tau-boride Ni21B6Sb2: calculated and measured properties

Volume: calculated: DFT-PBE 10.18 Å³/atom; DFT (r2SCAN) 9.96 Å³/atom | lab: 10.22 Å³/atom (diffraction)
Lattice constant a: calculated: DFT-PBE 10.57 Å | lab: 10.598 Å (Cr23C6 type (tau))